LuTaO$_{4}$ [P2/c]; GGA-PBE; a-axis lattice constant: 5.006 Å; unit-cell parameter b: 5.754 Å; c-axis lattice parameter: 5.249 Å; vs measured: a = 5.237, b = 5.424, c = 5.058 Å (M'-type fergusonite, P2/a, ceramic, P2/a setting, powder XRD, on the paper's own axes)